First-principles data

elemental gallium (space group I-43d, #220)
functional: DFT (r2SCAN)
volume per atom: 18 Å³/atom
observed: Ga (Cmcm): volume 18.63 Å³/atom (220 K, diffraction)

In4Se3S (space group Cm)
functional: r²SCAN+rVV10
remark: doubtful: it includes the strain energy of another functional's geometry
formation energy: -0.7 eV/atom

MnZnSb₂O₇ (space group C2, #5), +1.6% uniaxial strain along [010], other dimensions held
functional: DFT (r2SCAN)
net magnetization: 0.5 μB/atom

ordered Si₀.₅Ge₀.₅ (space group P-6m2, #187), at 2 GPa
functional: SevenNet-0 (machine-learned potential)
volume per atom: 21 Å³/atom

Mg10InPb (space group P-62m)
functional: LAK
remark: doubtful: it includes the strain energy of another functional's geometry
formation energy: 0.0 eV/atom

ordered In₀.₅Ga₀.₅P₀.₅As₀.₅ (space group I2₁2₁2₁, #24), -1% uniaxial strain along [010]
functional: DFT (PBE)
remark: doubtful: the gap is so narrow that the bands may be inverted
hole eff. mass (directional harmonic avg.): 0.050 m_0

NbW (space group Cmmm, #65)
functional: PET-MAD-S 1.6 (machine-learned potential)
volume per atom: 17 Å³/atom

aluminium antimonide (space group F-43m, #216)
functional: DFT (PBE)
volumetric mass density: 4.096 g/cm3
mean NN distance: 2.696 Å
cell parameter a: 6.225 Å
avg. NN distance at the Sb site (4 neighbors): 2.696 Å
observed: density 4.26 g/cm³ (cubic, 298 K), a = 6.136 Å (sphalerite, 298 K)

Si4GeC3 (space group P-43m), -2% uniaxial strain along [111]
functional: PW91
remark: doubtful
average DOS within approximately ±0.2 eV of the Fermi level: 0.100 states/eV per atom

TaNbO₅ (space group Pm, #6), +2% biaxial strain in the (001) plane
functional: DFT (PBEsol)
calculated minimum vertical band gap: 2.041 eV

Rb₂PdC₂ (space group P-3m1, #164), +1.5% biaxial strain in the (0001) plane
functional: AM05
total energy per atom referenced to zero strain: 1.452 meV/atom
avg. in-plane stress (+ = tension): 0.668 GPa

RuNbO₄ (space group Cmmm, #65)
functional: DFT (LDA)
net magnetization: 0.0 μB/atom

cubic perovskite lanthanum aluminium oxide
functional: DFT (PBEsol)
structural energy difference relative to the R-3c form: 5.39 meV/atom

Cu4SbAs (space group P4mm)
functional: PET-OMAD-S (machine-learned potential)
VRH shear modulus G: 30.80 GPa
E_VRH: 84.39 GPa
elastic constant C11: 151.0 GPa
elastic constant C12: 72.68 GPa
elastic constant C13: 87.87 GPa
elastic constant C33: 185.0 GPa

TiWO₅ (space group Pmn2₁, #31), +2% uniaxial strain along [010]
functional: PET-OMAD-S (machine-learned potential)
volume per atom: 13 Å³/atom

nickel gallium oxide (space group R3m, #160), +0.75% uniaxial strain along [0001]
functional: DFT (PBE)
avg. transverse strain ε_T: -0.195 %